compound; space group; system; method; remark; volume [Å³ per atom]; measured
Ag5Al4; P-1; -; EAM (force field); -; 17; -
AgAu₃Hg₁₀Mg₂; Cm, #8; -; PET-MAD-S 1.6 (machine-learned potential); -; 23; -
CdP₂Si; I-42d, #122; -; r2SCAN; -; 21; -
CoFe₂Ni; P4/mmm, #123; -1.5% equibiaxial strain in (110); PBEsol; -; 11; -
SOBr2; P21/m; -; MACE-MPA-0+D3(BJ) (machine-learned potential); -; 29; -
ClF₆Rb; R-3m, #166; -; SevenNet-0 (machine-learned potential); doubtful: it relaxed to a cell whose proportions differ from the given one's by over 8%; 19; -
Hf2Sn3S6Se4; P3m1; at 3 GPa; HSE06+D3; -; 22; -
h-Al₂Ti; -; +2.25% equibiaxial strain in (100); vdW-DF2; -; 17; unstrained Al2Ti (Cmmm): volume 16.09 Å³/atom (diffraction)
ScSbSTe2; Cm; -; PBEsol; -; 29; -
A15 V3Sn; Pm-3n; -; r2SCAN; -; 15; volume 14.99 Å³/atom (diffraction)
Co₂Mn₂NiPdPt₂; C2/m, #12; -; PET-OMat-S (machine-learned potential); -; 13; -
Au₄Ti; Pnma, #62; -; PBEsol; -; 17; -